CaIr₅Si₃ (space group P6₃/m) by r²SCAN => volume 15.1 Å³ per atom
InZrSbO₆ (space group P2₁) by r²SCAN+rVV10 => volume 11.9 Å³ per atom
BaSr₅As₃ (space group P1̄) by r²SCAN => volume 36.0 Å³ per atom
CaSn₂Se₄F₂ (space group P3̄m1) by r²SCAN => volume 23.0 Å³ per atom
GdAlO₂ (space group P3̄) by r²SCAN => volume 12.7 Å³ per atom
HgPdSe₂ (space group P4₂/mmc) by r²SCAN+rVV10 => volume 25.1 Å³ per atom
Zn₂SnSe₄ (space group I4̄2m) by HSE => volume 26.2 Å³ per atom
GaMoTe2 (space group C2/m) by r²SCAN+rVV10 => volume 32.0 Å³ per atom
Sc₂B (space group P6̄m2) by r²SCAN => volume 17.2 Å³ per atom
magnesium metagermanate (MgGeO₃) (space group C2/m) by r²SCAN => volume 10.8 Å³ per atom; vs experiment: MgGeO3 (C2/c): volume = 10.88 Å³/atom (293 K, diffraction)
Co₃Ni (space group Pm3̄m) by r²SCAN => volume 10.7 Å³ per atom
CaAg₂WS₄ (space group Imm2) by r²SCAN => volume 22.0 Å³ per atom
La₂HfO₄ (space group R3̄m) by r²SCAN => volume 17.5 Å³ per atom
TaRu₂₇Si₂₆ (space group Pm3̄m) by r²SCAN => volume 12.5 Å³ per atom
PtAu₂ZrO₅ (space group Pm) by r²SCAN => volume 14.3 Å³ per atom
WIr3Si4 (space group P21/m) by r²SCAN => volume 14.6 Å³ per atom